crystal & symmetry & system & theory & remark & result & expt. \\
\hline
HfTiO4 & F-43m, cubic & - & GGA-PBE & - & wavenumber of the lowest-lying optical phonon at the Brillouin zone centre (negative if imaginary) 43.68 cm⁻¹; ε_∞ (isotropic average) 2.697 & - \\
Hf4Se3S5 & P3m1, trigonal & - & HSE & doubtful: it includes the strain energy of another functional's geometry & total energy with respect to the Cm configuration with 58% unlike-atom pairs 0.158 meV/atom & - \\
rock-salt AgBr & Fm-3m, cubic & under an applied pressure of 6 GPa & PET-OMat-S (machine-learned potential) & - & volume 22.2 Å3/atom & AgBr (Fm-3m) at ambient pressure: volume 24.07 Å³/atom (diffraction) \\
TiC & P3m1 & - & GGA-PBEsol & - & volume 11.1 Å3/atom & TiC (Fm-3m): volume 10.13 Å³/atom (diffraction) \\
Si3Ge5 & P-43m, cubic & biaxially strained by +1% in the (001) plane & GFN1-xTB (tight binding) & - & volume 23.7 Å3/atom & - \\
PdS2 & Pbca, orthorhombic & - & GGA-PBE & doubtful: it includes the strain energy of another functional's geometry & formation energy -0.25 eV per atom & formation enthalpy -81.2 kJ/mol (298 K) \\
RbCuTe & P4/nmm, tetragonal & - & PBE+D3 & without LO-TO splitting & highest Γ-point phonon frequency 131 cm⁻¹ & - \\
AlCdInO4 & R3m, rhombohedral & under an applied pressure of 7.5 GPa & r²SCAN & - & conduction-band effective mass 0.28 m₀ & - \\
Sn2Mg3As2O2 & I4/mmm, tetragonal & - & MACE-MPA-0 (machine-learned potential) & without LO-TO splitting & highest Γ-point phonon frequency 445 cm⁻¹ & - \\
Au2CuSn3 & C2/m, monoclinic & biaxially strained by +0.5% in the (001) plane & LDA & - & DOS within ~0.4 eV of E_F 0.388 states/eV per atom & - \\
Sn4Si4C5Ge3 & P3m1, trigonal & +2.4% biaxial (0001) strain at constant perpendicular cell length & rev-vdW-DF2 & - & DOS within ~0.4 eV of E_F 0.165 states/eV per atom; avg. in-plane stress (+ = tension) 4.878 GPa & - \\
MgZnO2 & R3m, rhombohedral & biaxially strained by +0.8% in the (0001) plane & PET-MAD-S 1.6 (machine-learned potential) & - & volume 11.9 Å3/atom & - \\